Computed values

ScCsSe2 in R3m, no. 160
functional: DFT-HSE06
calculated band gap: 2.36 eV

geikielite (magnesium titanium trioxide), under uniaxial strain of -4.5% in the [0001] direction
functional: vdW-DF-cx
strain energy: 15.33 meV/atom
uniaxial tensile stress (negative in compression): -10.26 GPa

NaPtPS4 in I4/mcm
functional: DFT-HSE06
calculated band gap: 2.61 eV

Ti4MoAl in P4/mmm
functional: HISS
calculated band gap: 0.00 eV

Hf3C2N in P-3m1, no. 164
functional: optB86b-vdW
formation enthalpy: -1.44 eV atom⁻¹

AlGa3Sb4 in P-4m2, no. 115
functional: DFT-r2SCAN
remark: doubtful: two programs disagree under PBEsol
c-axis lattice thermal conductivity at room temperature: 35.85 W/mK

PdBaO3 in P6_3mc, no. 186
functional: DFT-HSE06
remark: doubtful: it includes the strain energy of another functional's geometry
formation enthalpy: -1.49 eV atom⁻¹

BiYMg2O6 in R3, no. 146
functional: PBEsol+SOC
calculated minimum vertical band gap: 2.066 eV

AgPdSc in P6_3/mmc, no. 194
functional: OFR2
remark: doubtful: it includes the strain energy of another functional's geometry
formation enthalpy: -0.56 eV atom⁻¹

Ba4Se3Te in I4/mmm, no. 139
functional: DFT-r2SCAN
remark: doubtful
conduction-band effective mass: 0.41 m_e

CsCl-type HgLi
functional: DFT-PBEsol
remark: without LO-TO splitting
highest phonon wavenumber at q = 0 (without LO–TO splitting): 275 cm-1

Ag5Ca in F-43m, no. 216
functional: DFT-HSE06
density of states within about 0.2 eV of the Fermi energy: 0.360 states/eV per atom

GaInScN3 in P3m1, no. 156, under uniaxial strain of +1.5% in the [0001] direction
functional: DFT-r2SCAN
a-axis lattice constant: 3.169 Å
c-axis lattice parameter: 7.794 Å
mass density: 6.651 g/cc
nearest-neighbor distance averaged over all atoms: 2.221 Å
shortest center-to-vertex distance in the In coordination polyhedron: 2.303 Å
d_max from In to its first coordination shell: 2.321 Å

Mg2Cd4Se3STe2 in P1
functional: PET-OMAD-S (machine-learned potential)
isotropic shear modulus μ (Hill approximation): 13.47 GPa
VRH Young's modulus: 36.83 GPa
highest zone-center phonon frequency of the computed cell: 320.7 cm-1
energy relative to the composition-weighted average of MgCd2S2Te and MgCd2Se2Te in their Imm2 forms: 1.054 meV/atom
Poisson's ratio νH in the Hill approximation: 0.367
speed of sound (longitudinal, polycrystalline): 3.618 km s⁻¹

Ru3NbSi4 in R3, no. 146
functional: DFT-PBEsol
calculated band gap: 0.00 eV

WNiF6 in R-3, no. 148
functional: HSEsol
mean atomic volume: 12.9 Å³ per atom

Ag3Ru3MoW in Amm2, no. 38
functional: DFT-PBEsol
softest optical mode frequency at q = 0 (negative if unstable): 84.31 cm-1
electron-phonon coupling parameter: 0.339
electron MFP at room temperature: 4.196 nm

Hg3Se2Te in P3m1
functional: Stillinger-Weber (force field)
mean atomic volume: 29.9 Å³ per atom

Nb3V2Cr in Cmmm, +2.4% biaxial strain in the (001) plane
functional: DFT-PBEsol
softest optical mode frequency at q = 0 (negative if unstable): 118.9 cm-1

ThSiSe in I4/mmm, no. 139
functional: DFT-HSE06
calculated band gap: 0.00 eV

AuNa4Br2Cl in P2/m, no. 10
functional: r2SCAN+D4
static dielectric constant κ: 6.7

CdHg4Zn3S8 in R3m
functional: HISS+SOC
calculated band gap: 1.53 eV

cassiterite (tin(IV) oxide)
functional: PET-OMat-S (machine-learned potential)
mean atomic volume: 12.6 Å³ per atom
experimental value: volume 11.91 Å³/atom (diffraction)

PbAlP in R3m, no. 160
functional: DFT-r2SCAN
density of states within about 0.2 eV of the Fermi energy: 0.410 states/eV per atom